DFT results

Ba2Cu3O4Cl2 (space group I4/mmm) | HSEsol | calculated band gap 1.96 eV
PdSe (space group P4₂/mbc), on the r2SCAN structure | r²SCAN0 | calculated smallest direct band-gap energy Eg,dir 1.70 eV
triclinic CuO₄W | B3LYP | calculated smallest direct band-gap energy Eg,dir 3.66 eV
paraelectric H₂O₄PRb (space group I4̄2d) | MS2 | unit-cell edge length a 7.585 Å | c 7.257 Å; vs measured: a = 7.586, c = 7.254 Å (paraelectric tetragonal, 150 K, 5 K above Curie temperature, neutron diffraction)
MnO₄W (space group P2/c) | RPBE, under hydrostatic pressure | bulk modulus 89 GPa; vs measured: bulk modulus = 131 GPa (single crystal, high-pressure single-crystal diffraction of Macavei and Schulz)
perovskite F₃KNi (space group Pm3̄m) | optB88-vdW | E_f -2.42 eV per atom
In₃La (space group Pm3̄m) | r²SCAN+D4 | atomic volume 26.8 A^3/atom
Ba₂CaCu₂O₈Tl₂ (space group I4/mmm) | revPBE | Cu spin moment 0.00 Bohr magnetons